formula & symmetry & case & theory & result & measured \\
\hline
KLiSe & P4/nmm, no. 129 & - & PBE & cell volume per atom 24.9 Å³/atom & volume = 24.62 Å³/atom (diffraction) \\
PCl$_{4}$ & P2$_{1}$, no. 4 & - & r2SCAN+rVV10 & E$_{form}$ -0.82 eV per atom & - \\
La$_{5}$CoGe$_{3}$ & P6$_{3}$/mcm, no. 193 & - & r2SCAN & crystal density 6.38 g/cm³; energy relative to the most stable decomposition products 143 meV per atom; atomization energy per atom 4.63 eV per atom; electronic DOS g(E$_{F}$) 0.28 per eV per atom & - \\
RbSmTe$_{2}$ & R$\bar{3}$m, no. 166 & - & PBE & crystal density 5.19 g/cm³; energy relative to the most stable decomposition products -127 meV per atom & - \\
PrIrGe & Pnma, no. 62 & - & PBE & crystal density 10.93 g/cm³; energy relative to the most stable decomposition products -2 meV per atom; electronic DOS g(E$_{F}$) 0.53 per eV per atom & - \\
K$_{2}$CuIO$_{6}$ & R3, no. 146 & - & r2SCAN & net spin moment 0.00 μ_B/atom & - \\
MnC6S & Amm2, No. 38 & - & r2SCAN+rVV10 & cell volume per atom 13.4 Å³/atom & - \\
Na$_{2}$SrHgP$_{2}$ & Pmc2$_{1}$, no. 26 & - & HSE06 & calculated minimum direct band gap 0.64 eV & - \\
CoIr3 & Pm-3m & - & r2SCAN & E$_{form}$ 0.04 eV per atom & - \\
Mn$_{3}$TiO$_{6}$ & R3, no. 146 & - & r2SCAN+rVV10 & crystal density 4.99 g/cm³; atomization energy per atom 5.73 eV per atom & - \\
BaP$_{2}$N$_{4}$ & Ama2, no. 40 & - & r2SCAN & bulk modulus 152 GPa & - \\
RuO(PO4) & C2/c & - & r2SCAN & net spin moment 0.00 μ_B/atom & - \\
layered LCO & - & - & PBE & shear modulus 83 GPa; elastic modulus (E) 209 GPa & shear modulus = 80 GPa (pulse-echo ultrasound), Young's modulus = 198 GPa (pulse-echo ultrasound) \\
BaHf(BO$_{3}$)$_{2}$ & R$\bar{3}$c, no. 167 & - & PBE & net spin moment 0.00 μ_B/atom & - \\
RhTl & P6$_{3}$/mmc, no. 194 & - & r2SCAN & bulk modulus 101 GPa & - \\
Na$_{2}$CoGeO$_{4}$ & Pc, no. 7 & - & PBE & largest atomic magnetic moment 2.34 μ_B; magnetization 0.32 T; FM stabilisation energy against the most favourable competing order 1 meV per magnetic atom & Na2CoGeO4 (phase not stated): ordered moment = 3 μB (for Co, 1.2 K) \\
SrCuBi & P6$_{3}$/mmc, no. 194 & - & r2SCAN & E$_{form}$ -0.64 eV per atom & - \\
rock-salt europium selenide & - & - & PBE & calculated energy band gap 0.00 eV & band gap = 1.8 eV (NaCl structure, 4f7 to 4f6(5d6s)1 gap) \\
Y$_{3}$Mg$_{2}$CoSi$_{3}$ & Amm2, no. 38 & - & r2SCAN & bulk modulus 83 GPa & - \\
TlSe-type TlInS2 & I4/mcm & element: Tl & PET-MAD, harmonic (on a structure that the potential relaxed and DFT didn't) & minimum optical mode frequency at Γ from a machine-learning force field (MLFF, imaginary modes negative) -10 cm-1; ω$_{max}$(Γ) (MLIP, no LO-TO splitting) 332 cm-1; lowest vibrational wavenumber among modes that double the unit cell (machine-learned force field, negative when imaginary) -12 cm-1; frequency of the most unstable phonon mode with a machine-learned interatomic potential (negative, or 0 if all modes are stable) -12 cm-1; MLIP maximum phonon frequency 332 cm-1 & - \\
Li8Al4As & R-3m & - & PBE & cell volume per atom 15.7 Å³/atom & - \\
Na5Pd3Pb4 & P-62m & - & r2SCAN & cell volume per atom 24.7 Å³/atom & - \\
Lu2Hf2O7 & C2/m & - & HSE06 & cell volume per atom 12.3 Å³/atom & - \\
TiGe2O6 & Pnnm & - & G0W0@r2SCAN & calculated difference between the direct and fundamental G0W0 band gaps without excitonic effects 0.00 eV & - \\